DFT results

Calculations on triclinic TiSOCl6 (P-1) with HSEsol yield a computed energy gap of 3.63 eV. Calculations on monoclinic AuNCO (Pm) with MGGAC (remark: doubtful) yield a directionally averaged hole effective mass (harmonic mean) of 0.878 m₀. Experimentally, FeSi (phase not stated) has a saturation moment per atom of 0.1 μB (5 K, disordered alloy, per Fe atom, magnetisation measurements). Calculations on hexagonal FeSi (P63/mmc) (initially NiAs-type) with DFT (LDA) (remark: doubtful) yield a magnetization M of 0.00 μB per atom. When C9H7N5 (P-1) at ambient pressure is measured, the volume is 10.68 Å³/atom (293 K, diffraction). With HSE06+D3, we obtain for triclinic C9H7N5 (P-1) (under an applied pressure of 3 GPa) a volume per atom of 8.8 Å³ per atom. Calculations on orthorhombic B3AlAs4 (Amm2) with PET-OMat-S (machine-learned potential) yield a Hill shear modulus of 73.16 GPa, a Young's modulus (Voigt–Reuss–Hill average) of 177.3 GPa, a Poisson's ratio νH in the Hill approximation of 0.212, a Vickers hardness predicted by an empirical model of 11.05 GPa, a polycrystalline longitudinal sound velocity of 6.636 km/s and a shear sound speed (polycrystalline) of 4.012 km/s. With DFT-r2SCAN, we obtain for mu-Nb6Fe7 a volume per atom of 14.5 Å³ per atom. With MACE-MPA-0+D3(BJ) (machine-learned potential), we obtain for rhombohedral Hf3TiO8 (R-3m) (under an applied pressure of 16 GPa) a volume per atom of 9.8 Å³ per atom. Calculations on α-KrF2 (I4/mmm) with HSE06+D3 yield a computed direct band gap of 5.554 eV. With DFT-r2SCAN, we obtain for rock-salt TaC (Fm-3m) an electronic DOS in a window of about ±0.2 eV centered on the Fermi energy of 0.296 states/eV per atom and an average Fermi velocity of 10.17 10⁵ m/s. With PET-OMat-S (machine-learned potential), we obtain for monoclinic K2CaMn2Te4 (Cm) a volume per atom of 34.4 Å³ per atom. Calculations on KAlBiH (P3m1) with DFT-r2SCAN yield a density of 4.351 g/cm3, a mean distance to the closest neighbouring atom of 2.194 angstrom, an a-axis lattice constant of 4.481 angstrom, a length of lattice vector c of 6.059 angstrom and an average first-shell bond length around the Al site of 1.652 angstrom. Calculations on rhombohedral C6F15P (R-3) (under an applied pressure of 6 GPa) with DFT (LDA) yield a computed direct band gap of 4.604 eV. Calculations on triclinic CsHg (P-1) with MACE-MPA-0 (machine-learned potential) yield a volume per atom of 52.1 Å³ per atom. Calculations on CaCuAsF (P4/nmm) (+1% uniaxial strain along [100]) with DFT-r2SCAN yield a computed energy gap of 0.00 eV. With DFT-HSE06, we obtain for YIr2Zn3 (P6/mmm) a heat of formation of -0.49 eV/atom. With v2-sregTM, we obtain for δ′-Ti2N (I41/amd) an electronic DOS in a window of about ±0.2 eV centered on the Fermi energy of 0.435 states/eV per atom.